We ran PET-OMat-S (machine-learned potential) on PtNi4Zn5 (space group #12) and found that its formation enthalpy is -0.31 eV atom⁻¹. We ran PBEsol on SrCaRuTaO6 (space group #216) and found that its magnetic moment is 0.09 Bohr magnetons per atom. We ran AM05 on V6OsGe (space group Pm-3) and found that its formation enthalpy is -0.36 eV atom⁻¹. We ran PBE on Ni4AgCuIn2 (space group #6) and found that its mean density of states in a window of roughly ±0.2 eV centred on EF is 0.578 states/eV per atom. When Sn3Ge3N8 (space group R3) is calculated with PBE, the cell length a is 10.19 Å, the unit-cell edge length c is 6.312 Å, the crystallographic density Dx is 6.028 g/cm³ and the mean NN distance is 1.910 Å. When PbMg3S4 (space group #160) is calculated with BLYP, the calculated lowest direct band-gap energy E_dir is 1.776 eV. We ran PET-OMat-S (machine-learned potential) on ordered Ta0.5Nb0.5Mo (space group #44) and found that its formation enthalpy is -0.13 eV atom⁻¹. When inverse spinel MgGa2O4 (space group #74) is calculated with HSE06@PBE, the calculated lowest direct band-gap energy E_dir is 4.460 eV. When a sheet of CdTiCl6 (+0.8% biaxial strain in its plane) is calculated with PBEsol, the mean NN distance is 2.379 Å, the out-of-plane distance between the outermost atoms is 2.770 Å, the shortest Cd nearest-neighbour distance is 2.608 Å and the maximum distance from Cd to its first-shell neighbors is 2.608 Å. We ran PBE on NbCu2 (space group P6422) (at 1.5 GPa) and found that its mean density of states in a window of roughly ±0.2 eV centred on EF is 0.669 states/eV per atom. When AgIn (space group #123) (under biaxial strain of +3.6% in the (001) plane) is calculated with PBE, the volume per atom is 22.0 Å^3/atom. When Ba3Y2S6 (space group I4/mmm) (+1.12% shear strain between [100] and [001]) is calculated with PBE, the E_strained − E_unstrained is 0.123 meV atom⁻¹ and the shear stress is 0.113 GPa. We ran PBE+U on Ca5V5O14 (space group #1) and found that its volume per atom is 12.9 Å^3/atom. We ran LDA on a sheet of Zr2MoTiSe8 and found that its calculated band gap is 0.00 eV. When M'-YTaO4 (space group P2/c) (+2% biaxial strain in the (100) plane) is calculated with PBEsol, the hole effective mass (harmonic mean over directions) is 1.892 mₑ, the E_strained − E_unstrained is 7.442 meV atom⁻¹ and the mean in-plane stress σ∥ (positive = tensile) is 4.976 GPa. When Cd2AsBr (space group #156) is calculated with PBEsol, the volume per atom is 30.5 Å^3/atom. When Fe2Co2Ni (space group #160) (under biaxial strain of -1.5% in the (0001) plane) is calculated with SevenNet-0 (machine-learned potential), the volume per atom is 10.9 Å^3/atom. We ran PET-MAD-S 1.6 (machine-learned potential) on Ag2NiSn (space group #216) and found that its volume per atom is 16.4 Å^3/atom. When HfIn3N4 (space group Pm-3m) (on the lattice of HfSc3N4) is calculated with PBE, the mean density of states in a window of roughly ±0.2 eV centred on EF is 0.250 states/eV per atom. When LiPbSi (space group #194) is calculated with r2SCAN, the frequency of the lowest Γ-point optical mode (negative values denote imaginary frequencies) is 48.37 cm⁻¹. We ran PBEsol on Co2CuAl2 (space group #160) (lattice fixed to that of Ag2CuAl2) and found that its orientationally averaged ρλ figure of merit is 9.433 10⁻¹⁶ Ω m², its ρλ figure of merit for basal-plane transport is 8.482 10⁻¹⁶ Ω m² and its ρ × λ parallel to the c axis is 12.16 10⁻¹⁶ Ω m². We ran SevenNet-l3i5 (machine-learned potential) on Zn2SnGeO6 (space group R3) (+1.5% biaxial strain in the (0001) plane, other dimensions held) and found that its E_strained − E_unstrained is 6.791 meV atom⁻¹ and its mean in-plane stress σ∥ (positive = tensile) is 6.463 GPa. We ran PET-OMAD-S (machine-learned potential) on KSrI3 (space group #127) and found that its bulk modulus is 15 GPa. We ran PBEsol on ScAlB2N4 (space group #6) and found that its cell length a is 4.428 Å, its b is 2.870 Å, its unit-cell edge length c is 5.355 Å, its crystallographic density Dx is 3.653 g/cm³ and its mean NN distance is 1.652 Å. We ran PET-OMat-S (machine-learned potential) on Sr3AsSb (space group #221) and found that its volume per atom is 40.0 Å^3/atom. When unstrained Si3N4 (P63/m) is measured, the volume is 10.40 Å³/atom (295 K, diffraction). We ran GFN1-xTB (tight binding) on β-Si3N4 (-2% [1-100] uniaxial strain) and found that its volume per atom is 11.2 Å^3/atom. Measurements on CuV2S4 (Fd-3m) find a band gap of 0 eV (spinel, a metal, no gap). When CuV2S4 (space group #227) is calculated with PBEsol, the calculated band gap is 0.00 eV. When ordered Ge0.125Si0.875 (space group #115) (under biaxial strain of -2% in the (001) plane) is calculated with Tersoff (force field) (remark: without LO-TO splitting), the maximum zone-center phonon frequency (no LO-TO splitting) is 544 cm⁻¹. We ran PBE on Cu2TaNbS6 (space group #26) (-0.8% [010] uniaxial strain) and found that its cell length a is 3.520 Å, its b is 11.89 Å, its unit-cell edge length c is 9.654 Å, its crystallographic density Dx is 4.878 g/cm³, its mean NN distance is 2.291 Å and its shortest Ta nearest-neighbour distance is 2.298 Å. When HfSiN2 (space group #123) is calculated with r2SCAN+rVV10, the formation enthalpy is -0.72 eV atom⁻¹. When PbCdSb4O12 (space group #162) is calculated with SevenNet-l3i5 (machine-learned potential) (remark: without LO-TO splitting), the maximum zone-center phonon frequency (no LO-TO splitting) is 640 cm⁻¹. We ran PET-MAD-S 1.6 (machine-learned potential) on TlScF4 (space group #123) and found that its frequency of the lowest Γ-point optical mode (negative values denote imaginary frequencies) is -53.56 cm⁻¹.